Computed values

crystal, symmetry, system, theory, remark, result, measured
cubic BaCl2, Fm-3m, -, HSE06@PBE, -, calculated band gap 6.80 eV, -
Be2B, -, "(111) film, about 11 Å thick", RPBE, -, density of states within about 0.2 eV of the Fermi level 0.337 states/eV per atom, -
ordered In0.75Al0.25N, "P3m1, #156", -, DFT (PBEsol), -, lattice constant a 3.419 Å; lattice constant c 11.17 Å; density 6.276 g/cm³; mean distance to the nearest neighbour 2.048 Å; shortest distance between two atoms 1.871 Å, -
AgCuAl3, "P3m1, #156", -, DFT (PBE), -, volume 16.5 Å³ per atom, -
CoPtNi, "P3m1, #156", -, EAM (force field), -, volume 12.2 Å³ per atom, -
zirconium diselenide(100) slab, "P21/c, #14", film thickness 6.4 Å, DFT (PBEsol), -, surface energy 0.14 J/m², -
hexagonal GST-147, -, "neutral Te vacancy (site 1 of 4), 36-atom simulation cell", optB88-vdW, -, calculated gap between filled and empty levels 0.041 eV, -
In2Bi(11-20) slab, "P63/mmc, #194", film thickness 5.5 Å, DFT (PBE), -, mean distance to the nearest neighbour 3.227 Å; distance between the film's outermost nuclei 2.797 Å; shortest distance between two atoms 3.151 Å, -
TiPtSi, "Pnma, #62", "neutral Pt antisite on the Ti site, 24-atom simulation cell", DFT (PBE), -, calculated gap between filled and empty levels 0.000 eV, -
ordered In0.75Ga0.25P, "P-43m, #215", -, DFT (PBE), -, shear modulus (Hill average) 34.61 GPa; Young's modulus (Hill average) 87.80 GPa; highest zone-centre vibration of the computed cell 317.0 cm⁻¹; energy of mixing from InP and GaP in the F-43m structure 16.52 meV/atom; Poisson's ratio (Hill average) 0.269; Vickers hardness (empirical estimate) 5.226 GPa, -
zinc-blende CdS, F-43m, -, MACE-MPA-0 (machine-learned potential), -, volume 26.3 Å³ per atom, volume = 24.81 Å³/atom (diffraction)
half-Heusler NiMnSb(110) slab, -, film thickness 4.2 Å, DFT (PBE), -, mean distance to the nearest neighbour 2.431 Å; distance between the film's outermost nuclei 2.350 Å; shortest distance between two atoms 2.372 Å, -
ordered Hf0.25Zr0.75N, "Imm2, #44", -, DFT (PBEsol), -, volume 11.7 Å³ per atom, -
LaYO3, P3m1, "neutral O vacancy (4-fold site), 30-atom cell, from the pure elements", DFT (PBE), -, defect formation energy 6.53 eV, -
Ru, Cmcm, -, DFT (PBE), -, density of states within about 0.4 eV of the Fermi level 0.793 states/eV per atom, -
zirconium disilicide(110) slab, "Fddd, #70", film thickness 8.8 Å, DFT (PBEsol), doubtful: it includes the strain energy of another functional's geometry, surface energy 2.30 J/m², -
MgZn3Ge4O12, "C2, #5", -, rigid-ion Morse (force field), -, transverse speed of sound in a polycrystal 2.478 km/s; elastic Debye temperature 348.4 K, -
ordered Zr0.5Ti0.5O2(001) slab, "P2/c, #13", film thickness 7.6 Å, DFT (PBEsol), -, surface energy 1.10 J/m², -
SiH, P-3m1, -, DFT (r2SCAN), doubtful: it includes the strain energy of another functional's geometry, energy of formation 0.04 eV per atom, -
MnFeP2, "Pmn21, #31", -, PET-OMat-S (machine-learned potential), -, volume 11.5 Å³ per atom, -
HfZrO4, I41/a, "(110) surface, 3.5 Å film", HSE06@PBE, -, calculated band gap 5.52 eV, -
SRO, "Imma, #74", -, hybrid DFT (HSE06), -, largest spin moment on one atom 1.144 μB, "SrRuO3 (perovskite, Pnma): ordered moment = 1.4 μB (for Ru, neutron diffraction)"
rocksalt lithium chloride(110) slab, "Fm-3m, #225", film thickness 20.0 Å, RPBE, -, ionization potential 6.75 eV, -
SnPtS4, "P2/m, #10", "sheet, N = 3 layers", DFT (LDA), -, electron affinity 5.17 eV, -
CdMnTe2, "P-3m1, #164", -, MACE-MPA-0 (machine-learned potential), not the ground state, elastic constant C44 10.87 GPa, -
germanium nitride, "P31c, #159", "neutral N vacancy (site 3 of 4), 28-atom simulation cell", DFT (PBE), "doubtful: the moment doesn't fit the electron count, so bands are partly filled on this k-mesh", net spin moment of the cell 0.551 μB; largest spin moment on one atom 0.069 μB, -
Cd4ZnTe5, Imm2, "(100) surface, 6.9 Å film", DFT (PBEsol), -, electron affinity 3.61 eV, -
Ni3Zn3Ge2, "Pmm2, #25", -, vdW-DF2, -, density of states within about 0.4 eV of the Fermi level 0.423 states/eV per atom, -
LiMg2(10-10) slab, "R32, #155", film thickness 4.7 Å, DFT (LDA), doubtful: it includes the strain energy of another functional's geometry, surface energy 0.79 J/m², -
Sn2CGe, Pmn21, "(100) surface, 5.8 Å film", DFT (PBEsol), -, surface energy 0.96 J/m², -
TiMnZnPb(110) slab, "Pmm2, #25", film thickness 9.4 Å, DFT (PBEsol), doubtful, surface energy 0.76 J/m², -
Sr2ZrTiO6, "I4/m, #87", -, DFT (PBEsol), -, highest zone-centre vibration of the computed cell 807.0 cm⁻¹, -